compound; space group; system; observed; theory; remark; computed band-gap energy [eV]
SnZrBa2O6; Fm-3m, No. 225; -; BaZr0.5Sn0.5O3 (alloy, Pm-3m): band gap = 4.2 eV (UV-vis diffuse reflectance at room temperature); HSE; -; 5.94
SnGeS2Se2; Cm, No. 8; -; -; rev-vdW-DF2; -; 0.31
Mo2HfN3; P6_322, No. 182; (10-10) face, 13.0 Å thick; -; HISS; -; 0.00
Zn2HgSSe2; Cm, No. 8; -; -; optPBE-vdW; doubtful: so small a gap may close between the k-points; 0.08
PdBaAs; -; film, in (11-20) orientation,, about 9 Å thick, with platinum in place of the outermost palladium; -; rev-vdW-DF2; -; 0.00
TaNb7; I4/mmm; (100) surface, 4.6 Å film; -; r²SCAN; -; 0.00
Mg6Hg3SeS5Te3; P31m, No. 157; -; -; AK13; -; 1.69
MgNb2Ir3; P4/mmm; (110) surface, 8.2 Å film; -; HSE; -; 0.00